CaZrBi2 (11-20) (space group R-3m), 8.6 Å thin film | PBE | E_vac − E_VBM 3.9 eV
Al6As5P (010) (space group Cm), 6.0 Å thin film | PBE | E_vac − E_VBM 5.4 eV
h-ScN (11-20) (space group P63/mmc), 9.2 Å thin film | LDA | E_vac − E_VBM 3.0 eV
zincblende CdS (110), 4.1 Å thin film | WC | E_vac − E_VBM 5.9 eV [experiment: CdS (phase not stated): ionisation energy = 6.7 eV (single crystal, (110) face, 1x1 surface)]
cubic RbBH4 (space group F-43m), (001) surface, 10.4 Å film | PBEsol | E_vac − E_VBM 6.4 eV
Ga2O3, (100) film, about 12 Å thick, with Al for the outermost Ga | HSE06@PBE | E_vac − E_VBM 8.1 eV
SnO2 (0001) (space group P3121), 8.3 Å thin film | HSE06+D3(BJ) | E_vac − E_VBM 8.6 eV [experiment: SnO2 (P42/mnm): ionisation energy = 7.9 eV]
MoSeTe (space group R3m), sheet, N = 3 layers | LDA (remark: doubtful) | E_vac − E_VBM 5.6 eV
cuprite-type Ag2O (111), 8.1 Å thin film | r2SCAN | E_vac − E_VBM 5.1 eV
Ga3AlN2P2 (010) (space group Cm), 8.8 Å thin film | LDA | E_vac − E_VBM 5.5 eV
Na2HgO2, (110) film, thickness ≈ 7 Å, Ca substituted for the outermost Hg | PBE | E_vac − E_VBM 2.5 eV
3R-WS2 (space group R3m), sheet, 1 layer | r2SCAN+rVV10 | E_vac − E_VBM 6.0 eV [experiment: WS2 (R3m): ionisation energy = 5.74 eV (film, 1 layer)]
cinnabar (HgS), (10-10) facet, 11.9 Å thin film | SCAN | E_vac − E_VBM 6.2 eV [experiment: HgS (phase not stated): ionisation energy = 5.9 eV (photoelectric threshold)]
zincblende BP (110), 8.0 Å thin film | PBEsol | E_vac − E_VBM 5.7 eV
ordered Mg0.5Zn0.5Cl2, sheet | PBEsol | E_vac − E_VBM 7.9 eV
α-GeTe (11-20), 6.2 Å thin film | HSE06@PBE | E_vac − E_VBM 4.9 eV
ZnO (10-10), 8.4 Å thin film | HSE06@PBE | E_vac − E_VBM 7.3 eV [experiment: ionisation energy = 7.82 eV ((10-10) face)]
Zn2SnO4 (010) (space group Pbam), 4.9 Å thin film | HSE06@PBE | E_vac − E_VBM 7.5 eV [experiment: Zn2SnO4 (Fd-3m): ionisation energy = 7.94 eV]
Na5LiC6 (space group Imm2), (010) surface, 18.2 Å film | HSE06@PBE | E_vac − E_VBM 5.6 eV
alpha-GeSe, sheet, 1L nanosheet | rev-vdW-DF2 | E_vac − E_VBM 4.7 eV [experiment: GeSe (orthorhombic layered, Pnma): ionisation energy = 5.48 eV (XPS)]
SnGeSeTe (11-20) (space group R3m), 8.3 Å thin film | HSE03 | E_vac − E_VBM 4.8 eV
YTaO4 (space group I-4m2), (100) surface, 6.0 Å film | PBE | E_vac − E_VBM 5.6 eV
Sn3Se2S4, sheet | PBE | E_vac − E_VBM 6.5 eV
Na3In2CoO6 (010) (space group C2/m), 9.4 Å thin film | PBEsol | E_vac − E_VBM 3.7 eV